DFT results

- C14H17N5 in P-1: r2SCAN+rVV10 volume 8.5 Å³/atom
- monoclinic CaY2HfAs4 in P2/m: r2SCAN volume 23.5 Å³/atom
- cubic Rb2ZnMnF6 in Fm-3m: r2SCAN+U volume 14.5 Å³/atom
- Mg16AuAl12 in Cm: r2SCAN volume 19.4 Å³/atom
- antifluorite potassium sulfide: r2SCAN+rVV10 volume 33.2 Å³/atom [lab value: volume 33.65 Å³/atom (diffraction)]
- BH3Se in Pmc21: r2SCAN+rVV10 volume 12.4 Å³/atom
- RuSe2 in C2/m: r2SCAN+rVV10 volume 20.0 Å³/atom [lab value: RuSe2 (Pa-3): volume 17.42 Å³/atom (diffraction)]
- monoclinic Cs2PuSe3 in C2/c: r2SCAN+rVV10 volume 40.0 Å³/atom
- tetragonal LiMgRhF6 in P4_2nm: r2SCAN volume 10.9 Å³/atom
- La2Ni4GeP3 in P4mm: r2SCAN volume 15.9 Å³/atom
- trigonal BiPaMoO6 in P-31c: r2SCAN volume 14.6 Å³/atom
- monoclinic LaAcS4 in Cm: r2SCAN+rVV10 volume 26.9 Å³/atom
- monoclinic Ca2Ru2BP2 in C2/m: r2SCAN volume 17.8 Å³/atom
- tetragonal YTi4Rh5 in P4/mmm: r2SCAN volume 15.8 Å³/atom
- tetragonal NpIr2B2C in I4/mmm: r2SCAN volume 12.6 Å³/atom
- monoclinic CsKZnI4 in P2_1/m: r2SCAN+rVV10 volume 42.2 Å³/atom